formula	space group	system	method	remark	result	measured
MgCdScGa3O8	R3m	with the lattice vectors of MgCdAlGa3O8	DFT (PBEsol)	-	CBM effective mass 0.29 mₑ	-
Si3CO8	C2/m	at 8 GPa	DFT (PBE)	-	volume 8 Å3/atom	-
Co7Ge2Si2	P3m1	(10-10) plane strained biaxially by +2%, remaining dimensions unchanged	DFT (LDA)	-	mean nearest-neighbor separation 2.281 angstrom; shortest Si nearest-neighbour distance 2.230 angstrom; longest Si bond length in the first coordination shell 2.625 angstrom	-
TiN	Fm-3m	with the lattice vectors of ZrN	MACE-MPA-0 (machine-learned potential)	-	B_0 93 GPa	unstrained TiN (rock-salt, Fm-3m): bulk modulus 318 GPa
InGa2AlO6	R3	-	DFT (LDA)	doubtful	m_h* (harmonic average over directions) 1.586 mₑ	-
tetragonal Pt2Si	-	-	DFT (PBEsol)	-	calculated band gap 0.0 eV	-
MoSe2	-	sheet, +0.5% biaxial strain in its plane	DFT (PBE)	-	electron affinity χ 3.9 eV	-
BaSrGe2O6	P4/mmm	-	MACE-MPA-0 (machine-learned potential)	-	B_0 158 GPa	-
WC-type NbN	-	-	DFT (PBE)	-	B_0 314 GPa	NbN (hexagonal epsilon, P63/mmc): bulk modulus 373 GPa (ceramic, 300 K, ultrasonic measurements)
Li2AgAl3O6	C2/m	-2.4% biaxial strain in the (001) plane, other dimensions held	PBE+D3(BJ)	-	CBM effective mass 0.48 mₑ	-
PbSi3	R3m	-	SCAN	-	DOS within ~0.2 eV of E_F 0.054 states/eV per atom	-
K2TaNbO6	P4/mmm	-	DFT (PBEsol)	doubtful	m_h* (harmonic average over directions) 1.454 mₑ	-
ThCr2Si2-type LaNi2As2	-	-	MACE-MPA-0 (machine-learned potential)	-	volume 17 Å3/atom	-
CdZn3O4	Amm2	-0.5% biaxial strain in the (001) plane	DFT (PBE)	doubtful: the gap is so narrow that the bands may be inverted	CBM effective mass 0.06 mₑ	-
3C-AlN	-	-	DFT (PBE)	-	volume 11 Å3/atom	AlN (P63mc): volume 10.43 Å³/atom (diffraction)
alpha-W	-	-	WC	-	volume 16 Å3/atom	volume 15.85 Å³/atom (diffraction)
orthorhombic RbH2PO4	-	-	DFT (PBE)	-	D_calc 2.690 g/cm^3; mean nearest-neighbor separation 1.463 angstrom; unit-cell parameter a 10.93 angstrom; b 11.13 angstrom; unit cell dimension c 7.410 angstrom; shortest distance between rubidium and a neighbouring atom 3.016 angstrom	a = 10.672, b = 10.8, c = 7.242 Å (diffraction, on the paper's own axes); RbH2PO4 (tetragonal, I-42d): density 2.8 g/cm³ (single crystal, 298 K)
Cr2CoGa	Fm-3m	at p = 1.5 GPa	RPBE	-	calculated band gap 0.0 eV	-
NbAl5	P6322	+1.6% uniaxial strain along [0001], other dimensions held	AM05	doubtful: the average over energy may be far from the value at the Fermi level itself, and can even change the other way	DOS within ~0.4 eV of E_F 0.506 states/eV per atom	-
Sr2SnTiO6	Fm-3m	under uniaxial strain of +2.4% in the [110] direction, other dimensions fixed	RPBE	-	calculated E_g (direct) 3.074 eV	-
Li2NiAlO4	C2/m	+1.5% biaxial strain in the (001) plane	DFT (PBE)	-	DOS within ~0.2 eV of E_F 0.204 states/eV per atom; spin polarization near E_F 99.99 %; maximum local spin moment 0.769 Bohr magnetons	-
Al	Fm-3m	-	DFT (PBEsol)	doubtful	mean Fermi speed 14.30 10⁵ m/s	-
Ba2SrZrTi2O9	Cmmm	-	rSCAN	-	CBM effective mass 0.70 mₑ	-
CrSi	P63/mmc	without spin polarization	DFT (PBEsol)	-	DOS within ~0.4 eV of E_F 1.149 states/eV per atom	-